{"formula": "rutile germanium dioxide", "sg": "P42/mnm", "case": "(100)-oriented surface, 8.9 Å slab", "xc": "PBEsol+D3(BJ)", "ionization potential [eV]": 8.2}
{"formula": "CaBr2 (calcium bromide)", "case": "freestanding sheet", "xc": "r2SCAN", "ionization potential [eV]": 8.0}
{"formula": "CuPt-ordered GaAlAs2", "xc": "PBE", "lattice constant a [Å]": 4.068, "lattice constant c [Å]": 19.92, "density [g/cm³]": 4.303, "mean distance to the nearest neighbour [Å]": 2.487, "shortest distance between two atoms [Å]": 2.484}
{"formula": "β-silicon nitride", "case": "neutral missing N atom (site 1 of 2), supercell of 28 atoms, under nitrogen-rich conditions", "xc": "PET-OMat-S (machine-learned potential)", "formation energy [eV]": 4.7}
{"formula": "Sr2TiSnO6", "sg": "C2/m", "xc": "PBE", "lattice constant a [Å]": 9.824, "lattice constant b [Å]": 5.680, "lattice constant c [Å]": 5.712}
{"formula": "Ti3Se4", "sg": "P63/m", "case": "neutral Ti vacancy, 28-atom cell", "xc": "PBEsol", "density of states within about 0.4 eV of the Fermi level [states/eV per atom]": 0.616}
{"formula": "GeSiO4", "sg": "C2", "case": "Cl replacing O (site 5 of 5), on 1 of 24 sublattice sites", "xc": "r²SCAN+rVV10", "theoretical widest gap near the Fermi level [eV]": 4.393, "theoretical gap between filled and empty levels [eV]": 0.000}
{"formula": "In3Al2P4As", "sg": "R3m", "case": "(11-20) surface, 6.1 Å film", "xc": "PBEsol+D3(BJ)", "ionization potential [eV]": 5.3}
{"formula": "TaW", "case": "(100) film, about 11 Å thick", "xc": "PBEsol", "density of states within about 0.2 eV of the Fermi level [states/eV per atom]": 0.953}
{"formula": "Hf3Sb2S3", "sg": "P-62m", "case": "(10-10) surface, 6.3 Å film", "xc": "PBEsol", "mean distance to the nearest neighbour [Å]": 2.472, "distance between the film's outermost nuclei [Å]": 4.447, "shortest distance between two atoms [Å]": 2.262}
{"formula": "2H-silver cobalt oxide", "xc": "PBEsol", "lattice constant a [Å]": 2.843, "lattice constant c [Å]": 12.24}
{"formula": "HfZrTiN3", "sg": "P3m1", "case": "neutral missing Ti atom, 24-atom simulation cell", "xc": "r²SCAN+SOC", "density of states within about 0.4 eV of the Fermi level [states/eV per atom]": 0.285}
{"formula": "CuTaS3", "sg": "Pnma", "xc": "SevenNet-0 (machine-learned potential)", "volume [Å³ per atom]": 20, "lab value": "volume = 19.80 Å³/atom (diffraction)"}
{"formula": "rock-salt germanium carbide", "sg": "Fm-3m", "case": "(001)-oriented surface, 19.5 Å slab", "xc": "LDA", "work function [eV]": 4.8}
{"formula": "NbSiAs", "sg": "P4/nmm", "case": "(100)-oriented surface, 7.0 Å slab", "xc": "PBE", "surface energy [J/m²]": 1.8}
{"formula": "Hf2MoWO10", "sg": "Cm", "xc": "vdW-DF-cx", "remark": "doubtful: it includes the strain energy of another functional's geometry", "formation energy [eV per atom]": -2.8}
{"formula": "lonsdaleite (C)", "sg": "P63/mmc", "case": "N substituting for C, 1 in 72", "xc": "r2SCAN", "theoretical widest gap near the Fermi level [eV]": 3.466, "theoretical gap between filled and empty levels [eV]": 0.000, "lab value": "undoped C (phase not stated): band gap = 5.2 eV"}
{"formula": "Si7C", "sg": "P-43m", "xc": "PBEsol", "density of states within about 0.4 eV of the Fermi level [states/eV per atom]": 0.113, "highest zone-centre vibration of the computed cell [cm⁻¹]": 591.4, "energy of mixing from C and Si in the Fd-3m structure [meV/atom]": 167.7}
{"formula": "YMnAl", "case": "(100) thin film, ~10 Å thick, indexed on the ordered crystal's axes", "xc": "r2SCAN", "density of states within about 0.2 eV of the Fermi level [states/eV per atom]": 0.800, "spin polarisation near the Fermi level [%]": -20.05, "largest spin moment on one atom [μB]": 3.619}
{"formula": "cubic gallium nitride", "case": "(110)-oriented surface, 8.0 Å slab", "xc": "BLYP", "ionization potential [eV]": 5.4, "lab value": "GaN (P63mc): ionisation energy = 7.5 eV (p-type; sum of electron affinity and band gap)"}
{"formula": "In3As2Sb", "sg": "P3m1", "case": "(11-20)-oriented surface, 4.4 Å slab", "xc": "HSE03", "ionization potential [eV]": 5.3}
{"formula": "D019 Ti3Sn", "case": "(0001)-oriented surface, 4.7 Å slab", "xc": "PBE", "work function [eV]": 4.3}
{"formula": "VNbN2", "sg": "P-6m2", "xc": "PBEsol", "lattice constant a [Å]": 2.836, "lattice constant c [Å]": 5.482, "density [g/cm³]": 7.472, "mean distance to the nearest neighbour [Å]": 2.108, "shortest distance between two atoms [Å]": 2.080}
{"formula": "TiSnS4", "sg": "P-3m1", "case": "Se substituting for S (next to 3 Ti), 1 in 16", "xc": "PBE+D3(BJ)", "lattice constant a [Å]": 3.540, "lattice constant c [Å]": 11.39, "mean distance from the doped site to its 3 nearest neighbours [Å]": 2.585, "change in volume per atom [%]": 0.901}